r²SCAN, of the electrons alone, at long wavelengths run on KScW2O8 (P-3m1) finished: refractive index = 1.730, birefringence Δn = 0.052
hybrid DFT (HSE06) run on elpasolite Cs₂NaBiF₆ (Fm-3m, #225) finished: calculated direct band gap = 6.62 eV, density ρ = 5.13 g/cm³, decomposition energy (negative if stable) = -13 meV atom⁻¹
r²SCAN, of the electrons alone, at long wavelengths run on orthorhombic AgPbScS₃ (Imm2, #44) finished: refractive index = 2.968, birefringence Δn = 0.166
DFT (r2SCAN) run on tetragonal Cs₂AgGeBr₄Cl₂ (I4/mmm, #139) finished: density ρ = 4.51 g/cm³, decomposition energy (negative if stable) = 18 meV atom⁻¹, E_coh = 2.89 eV atom⁻¹, DOS(EF) = 0.13 per eV per atom
DFT (r2SCAN) run on orthorhombic KNi₂S₃ (Cmcm, #63) finished: density ρ = 3.31 g/cm³, decomposition energy (negative if stable) = 145 meV atom⁻¹, E_coh = 3.78 eV atom⁻¹, DOS(EF) = 0.51 per eV per atom
a calculation of masses (PBEsol's bands fitted to HSE06's, without spin-orbit coupling) run on cubic Ca₃AsCl₃ (Pm-3m, #221) finished: HSE06 Fermi surface complexity factor for electrons = 3.7, density of states effective mass for electrons mde with the HSE06 hybrid functional = 1.27 mₑ, minimum eigenvalue of the electron effective mass tensor at the HSE06 level = 0.53 mₑ, effective mass m* of electrons along the axis of largest mass from the HSE06 hybrid functional = 0.53 mₑ, minimum same-k energy spacing from the lowest conduction band to the next near the conduction band minimum in HSE06 = 0.00 eV, assured electron complexity factor (HSE06) = 3.7
DFT (r2SCAN) run on tetragonal ScAsS (P4/nmm, #129) finished: net magnetic moment μ = 0.0 μB per atom
DFT (r2SCAN) run on hexagonal LiAlC (P6₃mc, #186) finished: net magnetic moment μ = 0.0 μB per atom
r²SCAN+rVV10 run on orthorhombic SrAg (Pnma, #62) finished: current spin polarization P (majority minus minority) = 0.0 %, r.m.s. velocity on the Fermi surface = 5.14 10⁵ m/s, smallest principal plasma frequency = 2.91 eV, ρ × λ = 22.4 10⁻¹⁶ Ω m², resistivity × electron MFP, best axis = 18.6 10⁻¹⁶ Ω m², resistivity–mean free path product along the least favorable axis = 30.1 10⁻¹⁶ Ω m²
r²SCAN+rVV10 run on monoclinic Na₂(NO₃)(OH) (Cm, #8) finished: net magnetic moment μ = 0.0 μB per atom
hybrid DFT (HSE06) run on tetragonal NaZnP (P4/nmm, #129) finished: atomic volume = 19 A^3/atom
phonons alone in PBEsol, at 300 K run on orthorhombic Y₂CuSi₃ (Imm2, #44) finished: electron mean free path λ (300 K) = 8.7 nm
DFT (r2SCAN) run on hexagonal VCr₂AlC₂ (P6₃/mmc, #194) finished: maximum local magnetic moment = 1.68 μ_B, Js = 0.62 T, absolute value of the spin polarization at EF = 44 %, energy of the lowest non-ferromagnetic order relative to the ferromagnetic state = 7 meV per magnetic atom
DFT (r2SCAN) run on hexagonal thallium antimony ditelluride (P6₃/mmc, #194) finished: atomic volume = 35 A^3/atom [measured: TlSbTe2 (R-3m): volume 32.93 Å³/atom (diffraction)]
r²SCAN+rVV10 run on NiAs-type PtBi (P63/mmc) finished: calculated band gap = 0.0 eV [measured: band gap 0 eV (B8_1, a metal, no gap)]
hybrid DFT (HSE06) run on thallium indium sulfide-III finished: calculated band gap = 0.9 eV [measured: TlInS2 (layered, C2/c): band gap 2.28 eV (fundamental absorption edge)]
hybrid DFT (HSE06) run on orthorhombic potassium vanadium trioxide (Pbcm, #57) finished: calculated band gap = 4.7 eV [measured: band gap 3.1 eV (powder, 295 K, diffuse reflectance)]
PBE0 run on triclinic CsSbAsF₇ (P1, #1) finished: ΔHf = -2.5 eV atom⁻¹
the Bethe-Salpeter equation (on r²SCAN's bands, from HSE06's gap) run on tetragonal Ba₄SnS₄F₄ (I-42m, #121), gap: HSE06 finished: E_opt (lowest bright exciton, band gap from HSE06) = 2.81 eV
DFT (PBEsol) run on cubic Ca₂CdIn (Fm-3m, #225) finished: ΔHf = -0.5 eV atom⁻¹
HSE06+D3 run on SnSi (P63mc) (remark: without LO-TO splitting) finished: highest Γ-point phonon frequency = 369 cm^-1
DFT (PBEsol) run on tetragonal Na₅CuO₂Te (P4/mmm, #123) finished: high-frequency relative permittivity = 3.97, lowest optical phonon frequency ω_opt(Γ) = 92 cm^-1, top of the phonon spectrum at Γ with the LO–TO correction applied = 689 cm^-1, ν(Na) for oscillation in unison with its own images = 176 cm^-1
r²SCAN+rVV10 run on Cs3InGe3Cl12 (R3m) finished: ΔHf = -1.5 eV atom⁻¹
DFT (r2SCAN) run on Ni₃Pb₂Se₂ shandite (remark: the magnetic order is undecided) finished: net magnetic moment μ = 0.0 μB per atom